Simulation summary

Al₃Ni₅ (#65) was studied in optB88-vdW, where its mean atomic volume equals 11.8 Å³ per atom. Within SevenNet-l3i5 (machine-learned potential), Mg2SSe (I41/amd) (at 2 GPa) is found to have a mean atomic volume of 18.9 Å³ per atom. Within GFN1-xTB (tight binding), Al₅AsP₄ (#119) is found to have a mean atomic volume of 21.5 Å³ per atom. Within GGA-PBEsol, CuIrMg₄ (#123) is found to have a mean atomic volume of 19.9 Å³ per atom. Within LDA, N₂O₂Pt (#166) (under 2 GPa pressure) is found to have a mean atomic volume of 12.0 Å³ per atom. Within HSE, Hg₃Te₅Zn₂ (#119) (uniaxial strain ∥ [001]: -1.2%) is found to have a mean atomic volume of 32.6 Å³ per atom. Within r²SCAN+SOC, BaISbSr (#160) is found to have a mean atomic volume of 43.3 Å³ per atom. GaOsTl (#107) was studied in r²SCAN+rVV10, where its mean atomic volume equals 17.5 Å³ per atom. HfSSe (#31) was studied in r²SCAN+D3(BJ), where its mean atomic volume equals 24.2 Å³ per atom. ScAl2B6 (P6/mmm) was studied in TM, where its mean atomic volume equals 8.8 Å³ per atom. Within r²SCAN, KO₄Rb₂Tc (#82) is found to have a mean atomic volume of 20.1 Å³ per atom. Within rev-vdW-DF2, Cu₂SnTi (#123) is found to have a mean atomic volume of 15.9 Å³ per atom. Within LDA+U, PSbSc₂ (#123) is found to have a mean atomic volume of 20.8 Å³ per atom. Within HSE, BGaInP₃ (#8) is found to have a mean atomic volume of 18.5 Å³ per atom. Within TM, Cs₂Se₄TaTl (#121) is found to have a mean atomic volume of 35.8 Å³ per atom. As measured, unstrained Cs3Bi2Br9 (P-3m1) has a volume of 38.79 Å³/atom (diffraction). Cs3Bi2Br9 (P-3m1) (-3% biaxial strain in the (0001) plane) was studied in PET-OMat-S (machine-learned potential), where its mean atomic volume equals 40.8 Å³ per atom. Within GGA-PBEsol, Al₄AsP₃ (#160) (under 8 GPa pressure) is found to have a mean atomic volume of 19.4 Å³ per atom. When unstrained W (Pm-3n) is measured, the volume is 16.42 Å³/atom (diffraction). tungsten (#223) (biaxial ε∥ = +1.2%, (110) plane) was studied in HSE, where its mean atomic volume equals 16.3 Å³ per atom. Ce₂O₂S (#164) was studied in MACE-MPA-0 (machine-learned potential), where its mean atomic volume equals 18.3 Å³ per atom. MoSi₆Ti₂ (#21) was studied in r²SCAN, where its mean atomic volume equals 13.7 Å³ per atom. Within r²SCAN+SOC, VTaGe4 (C2/m) (at 5 GPa) is found to have a mean atomic volume of 14.9 Å³ per atom. In experiments on KNbO3 (Amm2), the volume is 12.94 Å³/atom (diffraction). Within GGA-PBEsol, orthorhombic potassium niobate is found to have a mean atomic volume of 12.8 Å³ per atom. In experiments on SiO2 (P3221), the volume is 13.03 Å³/atom (diffraction). Within SCAN+rVV10, α-quartz silica is found to have a mean atomic volume of 12.3 Å³ per atom. Al₃As₂P (#119) was studied in PET-OMat-S (machine-learned potential), where its mean atomic volume equals 22.6 Å³ per atom. LiNaSe₂ (#187) was studied in HISS, where its mean atomic volume equals 23.2 Å³ per atom. Experimentally, unstrained BaNiO3 (P63/mmc) has a volume of 13.20 Å³/atom (diffraction). Within MACE-MPA-0 (machine-learned potential), 2H-BaNiO3 (P63/mmc) (+0.75% biaxial strain in the (10-10) plane) is found to have a mean atomic volume of 13.8 Å³ per atom. Within GGA-PBEsol, IrPt₄ (#87) (uniaxial strain ∥ [110]: -2%) is found to have a mean atomic volume of 14.7 Å³ per atom. Within r²SCAN, zirconium monogermanide (#63) (biaxial ε∥ = -3%, (001) plane) is found to have a mean atomic volume of 18.2 Å³ per atom. Within PET-OMat-S (machine-learned potential), CSc₈Si₅ (#82) is found to have a mean atomic volume of 18.7 Å³ per atom. In the lab, unstrained Al4C3 (R-3m) shows a volume of 11.42 Å³/atom (diffraction). Within PET-MAD-S 1.6 (machine-learned potential), rhombohedral aluminum carbide (biaxial ε∥ = -3%, (101̄0) plane) is found to have a mean atomic volume of 11.0 Å³ per atom. Within TM, MgSe₄W (#13) is found to have a mean atomic volume of 23.2 Å³ per atom. AlAu (#194) was studied in r²SCAN, where its mean atomic volume equals 18.3 Å³ per atom.